Calculated properties

PtSnY (F-43m) by PET-OMat-S (machine-learned potential) -> volume 24.6 Å³/atom
NbO6Pb2Ru (I4/m) by MACE-MPA-0 (machine-learned potential) -> volume 13.3 Å³/atom
InGaS2 (R3m), +2% biaxial strain in the (0001) plane by MACE-MPA-0+D3(BJ) (machine-learned potential) -> volume 25.1 Å³/atom
HCl (I4mm), at 3 GPa by PET-OMat-S+D3(BJ) (machine-learned potential) -> volume 15.5 Å³/atom [measured: HCl (Cmc21) at ambient pressure: volume 19.77 Å³/atom (diffraction)]
InGa3B4O12 (R32), -2.4% biaxial strain in the (0001) plane by PBE -> volume 9.5 Å³/atom
high quartz (silicon(IV) oxide), (0001)-plane biaxial strain: -1.5% by PBEsol -> volume 13.7 Å³/atom [measured: unstrained SiO2 (P6222): volume 13.23 Å³/atom (diffraction)]
CaLiPb (P-6m2) by r2SCAN+SOC -> volume 25.5 Å³/atom [measured: volume 25.73 Å³/atom (293 K, diffraction)]
La3O6Y (P3m1) by MACE-MPA-0 (machine-learned potential) -> volume 15.9 Å³/atom
4H-BaMn2O6Sr, (0001)-plane biaxial strain: +1% by PBEsol (remark: not the ground state) -> volume 12.3 Å³/atom
CuS3SeTeY3 (P-6) by PET-OMAD-S (machine-learned potential) -> volume 34.3 Å³/atom
TiGaAl (I41md) by PBEsol -> volume 15.3 Å³/atom
Fe (elemental iron) (Fm-3m) by LDA (remark: doubtful) -> volume 9.7 Å³/atom [measured: volume 11.58 Å³/atom (diffraction)]